trigonal palladium dioxide (PdO2) (space group P-3m1, #164) | r2SCAN+D3(BJ) | volume: 11.2 Å^3/atom
orthorhombic InS3Sb (space group Cmc2_1, #36) | rVV10 | volume: 24.8 Å^3/atom
monoclinic tritin tetroxide (Sn3O4) (space group P2_1/c, #14), (100)-plane biaxial strain: +3.6%, cell clamped out of plane | r2SCAN+rVV10 | ΔE vs. the undeformed cell: 21.78 meV atom⁻¹ | mean in-plane stress σ_∥ (positive = tensile): 5.473 GPa
triclinic HfS5TeTiZr (space group P1, #1) | HSE06+D3(BJ) | computed VBM–CBM gap: 0.73 eV
AlAu2Cu9 (space group P-3m1) | MS-B86bl | N(E) within ~0.4 eV of E_F: 0.306 states/eV per atom
tetragonal Au2Ge2Y (space group I4/mmm, #139), under 6 GPa | r2SCAN meta-GGA | a-axis lattice constant: 4.243 Å | unit-cell edge length c: 10.43 Å | mass per unit volume: 11.10 g/cc | average distance from each atom to its closest neighbor: 2.606 Å | d_min(Ge–first shell): 2.343 Å | longest Ge bond length in the first coordination shell: 2.563 Å
Ti3Rh2Pd (space group P4/mmm) | SevenNet-0 (machine-learned potential) | bulk modulus: 152 GPa
ZrAgAl (space group P-6m2), +1.5% uniaxial strain along [0001] | SOGGA | lowest zone-centre optic mode frequency (negative when imaginary): 108.4 1/cm
CoCu7 (space group Fmmm) | DFT (PBEsol) | computed VBM–CBM gap: 0.00 eV
tetragonal CuY2Zn (space group P4/mmm, #123) | optB86b-vdW | N(E) within ~0.2 eV of E_F: 0.909 states/eV per atom | ⟨v_F⟩: 3.063 10⁵ m/s
orthorhombic B2CoNi (space group Pmn2_1, #31) | r2SCAN+rVV10 | volume: 7.7 Å^3/atom
Cu3SbTeS3 (space group R3m) | SevenNet-0 (machine-learned potential) | shear sound speed (polycrystalline): 1.198 km/s | θ_D from elastic constants: 144.9 K
monoclinic Al2AsGa2N3 (space group Pm, #6) | r2SCAN meta-GGA | a-axis lattice constant: 5.447 Å | lattice parameter b: 3.340 Å | unit-cell edge length c: 5.824 Å | mass per unit volume: 4.863 g/cc | average distance from each atom to its closest neighbor: 1.997 Å | lattice parameter β (conventional cell): 90.53 °
rhombohedral Ge2IrSr (space group R-3m, #166), same cell size and shape as SrNiGe2 | r2SCAN meta-GGA | basal-plane resistivity scaling figure of merit (ρ_0λ): 11.65 10⁻¹⁶ Ω m² | ρλ along the c-axis: 65.65 10⁻¹⁶ Ω m²
rhombohedral CdGeIn2O6 (space group R-3, #148) | PBEsol+D3 | orientationally averaged effective hole mass (harmonic average): 1.721 m_0
rhombohedral H2HfS (space group R3m, #160) | HSE06 hybrid DFT | computed VBM–CBM gap: 1.05 eV
trigonal MoNbSeTe3 (space group P3m1, #156), (0001) in-plane biaxial strain of -1.5% | rMGGAC (remark: doubtful: the run may have ended in a false, metastable or unconverged electronic or spin state) | net magnetization: 0.00 μ_B/atom
monoclinic Hg3I3N (space group Pm, #6) | r2SCAN meta-GGA | volume: 31.7 Å^3/atom
YOs2Si2 (space group I4/mmm) | HSE06 hybrid DFT | N(E) within ~0.4 eV of E_F: 0.398 states/eV per atom
tetragonal Ga2Ir2Sc (space group I4/mmm, #139) | vdW-DF | ΔH_f: -0.49 eV per atom
tetragonal Nb2Rh3Ta (space group P4/mmm, #123) | v2-sregTM | N(E) within ~0.2 eV of E_F: 0.811 states/eV per atom
MnCo2Ge (space group Fm-3m), at 10 GPa | HSE06 hybrid DFT | volume: 11.1 Å^3/atom
tetragonal Au2CuMo (space group P4/mmm, #123) | r2SCAN meta-GGA | ΔH_f: 0.14 eV per atom
Mg3Nb2O8 (space group R-3m) | r2SCANh | volume: 11.8 Å^3/atom
monoclinic Bi2Na3SbTe6 (space group C2/m, #12) | r2SCAN meta-GGA (remark: doubtful) | orientationally averaged effective hole mass (harmonic average): 0.868 m_0
tetragonal CdPbSb4Sn2 (space group I-4, #82), (001)-plane biaxial strain: +1.6%, cell clamped out of plane | r2SCAN+rVV10 | N(E) within ~0.2 eV of E_F: 0.306 states/eV per atom | ΔE vs. the undeformed cell: 4.940 meV atom⁻¹ | mean in-plane stress σ_∥ (positive = tensile): 1.283 GPa
hexagonal BCNa (space group P-6m2, #187) | r2SCAN meta-GGA | ΔH_f: -0.14 eV per atom
tetragonal Al2SSn (space group I-42d, #122) | PET-OMAD-S (machine-learned potential) | ΔH_f: -0.27 eV per atom
alpha-Zn2V2O7 (space group C2/c), -0.5% uniaxial strain along [001] | r2SCAN meta-GGA | a-axis lattice constant: 7.470 Å | lattice parameter b: 8.281 Å | unit-cell edge length c: 10.05 Å | mass per unit volume: 3.958 g/cc | average distance from each atom to its closest neighbor: 1.740 Å | d_min(Zn–first shell): 1.941 Å [lab value: Zn2V2O7 (C2/c): a = 7.434, b = 8.325, c = 10.095 Å (powder X-ray diffraction, on the paper's own axes)]
orthorhombic ordered Ba0.5Sr0.5Cd2InGa (space group Amm2, #38) | MS-B86bl | volume: 26.5 Å^3/atom
orthorhombic F6NO2Pt (space group Cmmm, #65), under 2 GPa | HSE06+D3(BJ) (remark: doubtful) | computed VBM–CBM gap: 1.40 eV
orthorhombic Ga3NSb2 (space group Pmm2, #25) | r2SCAN meta-GGA | volume: 21.8 Å^3/atom